AgTi2 (I4/mmm, tetragonal), (001) slab, slab thickness = 11.8 Å | DFT (LDA) | density of states within about 0.2 eV of the Fermi level: 1.595 states/eV per atom
Ag3Pd (I4/mmm, tetragonal), (100) slab, slab thickness = 4.1 Å | EAM (force field) | surface energy: 1.12 J/m²
CuCoBa2O6 (P-3m1, trigonal) | AM05 (remark: doubtful: it includes the strain energy of another functional's geometry) | formation energy: -1.67 eV per atom
MnP-type IrSi (Pnma, orthorhombic), (100) slab, slab thickness = 5.5 Å | DFT-PBEsol | density of states within about 0.2 eV of the Fermi level: 0.888 states/eV per atom
In4CuAg (I422, tetragonal), neutral missing copper atom (V_Cu), 24-atom supercell, referenced to the pure elements | DFT-PBEsol | formation energy: 0.32 eV
GaLaO3 (Imma, orthorhombic) | PBE0 | theoretical band gap: 5.99 eV [observed: GaLaO3 (Pnma): band gap = 4.4 eV]
CSi3 (Cm) | DFT-PBEsol | density of states within about 0.4 eV of the Fermi level: 0.209 states/eV per atom
B31 NiSi, (100) slab, slab thickness = 7.7 Å | RPBE | density of states within about 0.2 eV of the Fermi level: 0.585 states/eV per atom
MoN (P63/mmc, hexagonal) | DFT-PBEsol | density of states within about 0.4 eV of the Fermi level: 0.400 states/eV per atom
In2Te3 (R-3m), sheet, 1 layer | PBE+D3(BJ) | density of states within about 0.2 eV of the Fermi level: 0.393 states/eV per atom
AlGaAs2 (P3m1, trigonal), (11-20) slab, slab thickness = 4.0 Å | DFT-PBE | surface energy: 0.48 J/m²
spinel CdCr2S4 (Fd-3m), Pt substituting for Cr, 12.5% Pt | DFT-r2SCAN (remark: doubtful: the moment doesn't fit the electron count, so bands are partly filled on this k-mesh) | net spin moment of the cell: 20.16 μB | largest spin moment on one atom: 3.075 μB